Boltzmann equation in r2SCAN run on orthorhombic InLa3O6 (Cmc2_1) finished: off-diagonal share of the lattice thermal conductivity at 300 K from r2SCAN Boltzmann transport = 12.19 %, lattice thermal conductivity anisotropy ratio κ_max/κ_min at 300 K (BTE, r2SCAN) = 1.47, worst-direction phonon thermal conductivity kph at 300 K (Boltzmann transport, r2SCAN) = 2.63 W/(m·K), mean relative phonon linewidth at 300 K (BTE, r2SCAN) = 2.72 %, average lattice thermal conductivity at 300 K from the Boltzmann transport equation with r2SCAN = 3.16 W/(m·K)
Boltzmann equation in r2SCAN+rVV10 run on rhombohedral Ba3O4Zn (R-3c) finished: off-diagonal share of the lattice thermal conductivity at 300 K from r2SCAN Boltzmann transport = 19.00 %, lattice thermal conductivity anisotropy ratio κ_max/κ_min at 300 K (BTE, r2SCAN) = 1.02, vdW-corrected r2SCAN phonon thermal conductivity κph in the direction of poorest heat conduction at 300 K = 2.20 W/(m·K), mean relative phonon linewidth at 300 K (BTE, r2SCAN) = 4.20 %, average lattice thermal conductivity at 300 K from the Boltzmann transport equation with r2SCAN = 2.23 W/(m·K)
Boltzmann equation in r2SCAN+rVV10 run on rhombohedral BiS3Sc (R3c) finished: off-diagonal share of the lattice thermal conductivity at 300 K from r2SCAN Boltzmann transport = 13.93 %, lattice thermal conductivity anisotropy ratio κ_max/κ_min at 300 K (BTE, r2SCAN) = 1.24, worst-direction phonon thermal conductivity kph at 300 K (Boltzmann transport, r2SCAN) = 2.40 W/(m·K), mean relative phonon linewidth at 300 K (BTE, r2SCAN) = 3.43 %, average lattice thermal conductivity at 300 K from the Boltzmann transport equation with r2SCAN = 2.59 W/(m·K)
Boltzmann equation in r2SCAN run on Cu2GaAlSe4 (I-4) finished: off-diagonal share of the lattice thermal conductivity at 300 K from r2SCAN Boltzmann transport = 1.46 %, lattice thermal conductivity anisotropy ratio κ_max/κ_min at 300 K (BTE, r2SCAN) = 1.00, worst-direction phonon thermal conductivity kph at 300 K (Boltzmann transport, r2SCAN) = 6.78 W/(m·K), mean relative phonon linewidth at 300 K (BTE, r2SCAN) = 1.74 %, average lattice thermal conductivity at 300 K from the Boltzmann transport equation with r2SCAN = 6.79 W/(m·K)
Boltzmann equation in r2SCAN run on AgCuInGaTe4 (I-4) finished: off-diagonal share of the lattice thermal conductivity at 300 K from r2SCAN Boltzmann transport = 2.31 %, lattice thermal conductivity anisotropy κ_max/κ_min at 300 K (r2SCAN) = 1.07, smallest principal value of the lattice thermal conductivity tensor at 300 K calculated with the r²SCAN functional = 3.47 W/(m·K), mean relative phonon linewidth at 300 K (r2SCAN) = 2.1 %, average lattice thermal conductivity at 300 K from the Boltzmann transport equation with r2SCAN = 3.64 W/(m·K)
Boltzmann equation in r2SCAN run on orthorhombic lanthanum scandate finished: off-diagonal share of the lattice thermal conductivity at 300 K from r2SCAN Boltzmann transport = 8.00 %, lattice thermal conductivity anisotropy ratio κ_max/κ_min at 300 K (BTE, r2SCAN) = 1.17, worst-direction phonon thermal conductivity kph at 300 K (Boltzmann transport, r2SCAN) = 4.71 W/(m·K), mean relative phonon linewidth at 300 K (BTE, r2SCAN) = 2.60 %, orientationally averaged κ_lat at 300 K from r2SCAN = 5.15 W/(m·K)
Boltzmann equation in r2SCAN run on tetragonal CuGaHg2S4 (I-4) finished: off-diagonal share of the lattice thermal conductivity at 300 K from r2SCAN Boltzmann transport = 11.40 %, mean relative phonon linewidth at 300 K (BTE, r2SCAN) = 3.68 %
Boltzmann equation in r2SCAN+rVV10 run on Bi2Te2S (R-3m) (remark: relaxed again to a volume 8% larger than its try's) finished: off-diagonal share of the lattice thermal conductivity at 300 K from r2SCAN Boltzmann transport = 5.24 %, lattice thermal conductivity anisotropy ratio κ_max/κ_min at 300 K (BTE, r2SCAN) = 3.53, worst-direction phonon thermal conductivity kph at 300 K (Boltzmann transport, r2SCAN) = 0.77 W/(m·K), mean relative phonon linewidth at 300 K (BTE, r2SCAN) = 2.86 %, average lattice thermal conductivity at 300 K from the Boltzmann transport equation with r2SCAN = 2.07 W/(m·K)
Boltzmann equation in r2SCAN run on ordered chalcopyrite zinc tin phosphide finished: off-diagonal share of the lattice thermal conductivity at 300 K from r2SCAN Boltzmann transport = 0.00 %, lattice thermal conductivity anisotropy κ_max/κ_min at 300 K (r2SCAN) = 1.02, smallest principal value of the lattice thermal conductivity tensor at 300 K calculated with the r²SCAN functional = 37.97 W/(m·K), mean relative phonon linewidth at 300 K (r2SCAN) = 0.4 %, average lattice thermal conductivity at 300 K from the Boltzmann transport equation with r2SCAN = 38.28 W/(m·K) [expt.: thermal conductivity = 4.2 W/(m K) (polycrystal, 300 K, flash thermal diffusivity)]
Boltzmann equation in r2SCAN run on quicklime (CaO) finished: off-diagonal share of the lattice thermal conductivity at 300 K from r2SCAN Boltzmann transport = 1.00 %, lattice thermal conductivity anisotropy ratio κ_max/κ_min at 300 K (BTE, r2SCAN) = 1.00, worst-direction phonon thermal conductivity kph at 300 K (Boltzmann transport, r2SCAN) = 28.29 W/(m·K), mean relative phonon linewidth at 300 K (BTE, r2SCAN) = 1.50 %, orientationally averaged κ_lat at 300 K from r2SCAN = 28.29 W/(m·K) [expt.: thermal conductivity = 14 W/(m K) (ceramic, pore-free)]
Boltzmann equation in r2SCAN run on ferroelectric lithium tantalate (R3c) finished: off-diagonal share of the lattice thermal conductivity at 300 K from r2SCAN Boltzmann transport = 6.26 %, lattice thermal conductivity anisotropy ratio κ_max/κ_min at 300 K (BTE, r2SCAN) = 1.39, worst-direction phonon thermal conductivity kph at 300 K (Boltzmann transport, r2SCAN) = 5.95 W/(m·K), mean relative phonon linewidth at 300 K (BTE, r2SCAN) = 2.59 %, orientationally averaged κ_lat at 300 K from r2SCAN = 6.73 W/(m·K) [expt.: thermal conductivity = 4.4 W/(m K) (298 K)]
Boltzmann equation in r2SCAN+rVV10 run on FeNbTe3 (P21/m) finished: off-diagonal share of the lattice thermal conductivity at 300 K from r2SCAN Boltzmann transport = 1.60 %, mode-averaged phonon linewidth normalized by frequency at 300 K in r2SCAN with van der Waals corrections = 1.2 %
Boltzmann equation in r2SCAN run on orthorhombic strontium lutetium oxide (SrLu2O4) (Cmcm) finished: off-diagonal share of the lattice thermal conductivity at 300 K from r2SCAN Boltzmann transport = 3.70 %, lattice thermal conductivity anisotropy ratio κ_max/κ_min at 300 K (BTE, r2SCAN) = 1.98, worst-direction phonon thermal conductivity kph at 300 K (Boltzmann transport, r2SCAN) = 6.31 W/(m·K), mean relative phonon linewidth at 300 K (BTE, r2SCAN) = 1.93 %, average lattice thermal conductivity at 300 K from the Boltzmann transport equation with r2SCAN = 8.92 W/(m·K), isotropically averaged lattice contribution to the thermal conductivity for a crystallite size of 20 nm at 300 K (DFT, r2SCAN) = 3.94 W/(m·K)
Boltzmann equation in r2SCAN run on tetragonal BaBeO4Zn2 (I-42m) finished: off-diagonal share of the lattice thermal conductivity at 300 K from r2SCAN Boltzmann transport = 7.04 %, lattice thermal conductivity anisotropy ratio κ_max/κ_min at 300 K (BTE, r2SCAN) = 1.39, worst-direction phonon thermal conductivity kph at 300 K (Boltzmann transport, r2SCAN) = 4.00 W/(m·K), mean relative phonon linewidth at 300 K (BTE, r2SCAN) = 2.98 %, average lattice thermal conductivity at 300 K from the Boltzmann transport equation with r2SCAN = 5.03 W/(m·K), isotropically averaged lattice contribution to the thermal conductivity for a crystallite size of 20 nm at 300 K (DFT, r2SCAN) = 2.52 W/(m·K)
Boltzmann equation in r2SCAN run on orthorhombic O3PbRb2 (Pnma) finished: off-diagonal share of the lattice thermal conductivity at 300 K from r2SCAN Boltzmann transport = 22.05 %, lattice thermal conductivity anisotropy ratio κ_max/κ_min at 300 K (BTE, r2SCAN) = 2.02, worst-direction phonon thermal conductivity kph at 300 K (Boltzmann transport, r2SCAN) = 0.82 W/(m·K), mean relative phonon linewidth at 300 K (BTE, r2SCAN) = 6.88 %, orientationally averaged κ_lat at 300 K from r2SCAN = 1.16 W/(m·K)
Boltzmann equation in r2SCAN run on tetragonal barium calcium tungstate (Ba2CaWO6) (I4/m) finished: off-diagonal share of the lattice thermal conductivity at 300 K from r2SCAN Boltzmann transport = 24.59 %, lattice thermal conductivity anisotropy ratio κ_max/κ_min at 300 K (BTE, r2SCAN) = 1.04, worst-direction phonon thermal conductivity kph at 300 K (Boltzmann transport, r2SCAN) = 1.36 W/(m·K), mean relative phonon linewidth at 300 K (BTE, r2SCAN) = 5.56 %, orientationally averaged κ_lat at 300 K from r2SCAN = 1.38 W/(m·K)